First-principles data

Task: estimate the vdW-DF-C09 result for ordered In0.5Ga1.5O3 (Cm, no. 8) (under biaxial strain of +3.6% in the (100) plane).
Answer: mean electron effective mass 0.17 electron masses

Q: What does PBEsol give for InO6Pb2Sb (P4/mmm, no. 123) (remark: without LO-TO splitting)?
A: The highest zone-center phonon frequency is 729 cm⁻¹.

Q: What does WC give for a freestanding sheet of chromium tribromide (both in-plane lattice constants changed by +0.5%)?
A: The ionization potential is 6.41 eV.

Q: What does PW91 give for In5NSb4 (R3m, no. 160)?
A: The volume is 32.7 Å³ per atom.

Task: estimate the PBEsol result for CoGePt (F-43m, no. 216).
Answer: volume 14.6 Å³ per atom

Task: estimate the PBE result for PtS2Se2V (Pm, no. 6) (remark: doubtful: it includes the strain energy of another functional's geometry).
Answer: formation energy -0.53 eV per atom

Q: What does PBEsol give for orthorhombic tungsten diphosphide?
A: The formation energy is -0.49 eV per atom.

Q: What does TPSS give for SnPBr (P3m1) (remark: doubtful: it includes the strain energy of another functional's geometry)?
A: The formation energy is -0.21 eV per atom.

Task: estimate the MACE-MPA-0 (machine-learned potential) result for BiNi2Sn (P-6m2, no. 187).
Answer: volume 18.8 Å³ per atom

Q: What does r2SCAN give for HfO2 (P42/nmc) (+4.5% biaxial strain in the (001) plane, other dimensions held) (remark: doubtful)?
A: The hole mass (harmonic mean over directions) is 1.372 m_e.

Q: What does rev-vdW-DF2 give for S5Sn4Zn (I4/mmm, no. 139) (at 3 GPa)?
A: The volume is 22.4 Å³ per atom.

In the lab, unstrained SiC (α, P63mc) shows a band gap of 3.1 eV (300 K).
Task: estimate the rev-vdW-DF2 result for silicon carbide (P-6m2, no. 187) (uniaxial [1-100] strain of -2%).
Answer: calculated band gap 1.63 eV

Q: What does PBEsol give for HgSeTe2Zn2 (I-4m2, no. 119) (using the Cd2HgSeTe2 cell parameters)?
A: The bulk modulus is 24 GPa.

Q: What does PBE0@PBE give for ordered Cd0.25Mg0.75S0.625Se0.375 (P3m1, no. 156)?
A: The calculated band gap is 3.02 eV.

Q: What does Stillinger-Weber (force field) give for ordered Cd0.25Zn0.75S (P-43m, no. 215) (using the CdZn3Se4 cell parameters)?
A: The bulk modulus is 53 GPa.

Q: What does Stillinger-Weber (force field) give for cubic zinc sulphide (uniaxial [110] strain of +1%)?
A: The energy relative to the unstrained cell is 0.359 meV/atom and the uniaxial stress, positive in tension is 0.583 GPa.

Q: What does SCAN give for Al2BiLuO6 (P4/mmm, no. 123) (at 7.5 GPa)?
A: The calculated smallest direct gap is 3.432 eV.

Task: estimate the r2SCAN result for InPd2 (P63/mmc, no. 194).
Answer: density 10.84 g/cm³, mean distance to the nearest neighbour 2.685 Å, lattice constant a 4.542 Å, lattice constant c 5.619 Å and mean distance from the In site to its 3 nearest neighbours 2.622 Å

Q: What does r2SCAN give for AgLa4LiO8 (Cmmm, no. 65) (remark: doubtful: it includes the strain energy of another functional's geometry)?
A: The formation energy is -2.81 eV per atom.

Task: estimate the rSCAN result for PbS2Sn (P4mm, no. 99) (remark: doubtful: it includes the strain energy of another functional's geometry).
Answer: formation energy -0.44 eV per atom

Task: estimate the LDA result for ordered Cd0.75Zn0.25Te (Pm, no. 6).
Answer: mean electron effective mass 0.05 electron masses

Q: What does PET-OMat-S (machine-learned potential) give for Hg2SSe (P3m1)?
A: The lowest optical phonon at the zone centre (negative if imaginary) is 23.67 cm⁻¹.

Q: What does LDA give for ordered Ga0.75Al0.25P0.25Sb0.75 (P3m1, no. 156)?
A: The density of states within about 0.2 eV of the Fermi level is 0.062 states/eV per atom.

Experiment gives Sb2S3 (Pnma) a smallest direct gap of 1.72 eV (single crystal, direct, optical absorption).
Task: estimate the PBE+D3(BJ) result for antimony sulfide (C2/m, no. 12).
Answer: calculated smallest direct gap 0.866 eV

Q: What does LDA give for ordered In0.75Al0.25N (Pm, no. 6)?
A: The volume is 13.9 Å³ per atom.

Q: What does PBEsol give for wurtzite Si0.5Ge0.5 (P63mc, no. 186) (uniaxial [11-20] strain of +2.4%)?
A: The lowest optical phonon at the zone centre (negative if imaginary) is 65.32 cm⁻¹.

Task: estimate the PBE result for C3Ge5 (P-43m, no. 215).
Answer: volume 14.8 Å³ per atom

Task: estimate the PBE result for CuMnP (P4/nmm, no. 129) (uniaxial [100] strain of -1.2%).
Answer: density of states within about 0.2 eV of the Fermi level 0.304 states/eV per atom, largest spin moment on one atom 2.808 μB, energy relative to the unstrained cell 0.823 meV/atom and uniaxial stress, positive in tension -1.536 GPa

Q: What does MACE-MPA-0+D3(BJ) (machine-learned potential) give for ordered W0.5Mo0.5S2 (P-6m2, no. 187) ((0001) plane strained biaxially by +2.4%, remaining dimensions unchanged)?
A: The energy relative to the unstrained cell is 20.76 meV/atom and the mean in-plane stress, positive in tension is 7.281 GPa.

Experimentally, GaN (P63mc) has a shear modulus of 120 GPa (isotropic average), a Young's modulus of 305 GPa (hexagonal, Voigt average of measured single-crystal stiffnesses), a C11 of 390 GPa (wurtzite, single crystal, bulk), a C12 of 145 GPa (wurtzite) and a C13 of 106 GPa (wurtzite, single crystal, bulk).
Task: estimate the LDA result for wurtzite gallium nitride.
Answer: shear modulus (Hill average) 110.8 GPa, Young's modulus (Hill average) 280.1 GPa, elastic constant C11 356.9 GPa, elastic constant C12 135.2 GPa and elastic constant C13 97.85 GPa

As measured, Ag (Fm-3m) has a band gap of 0 eV (a metal, no gap).
Q: What does TPSS give for silver (C2/m, no. 12)?
A: The calculated band gap is 0.00 eV.

Task: estimate the PET-OMAD-S (machine-learned potential) result for AlIn2N4Y (I4/mmm, no. 139).
Answer: bulk modulus 176 GPa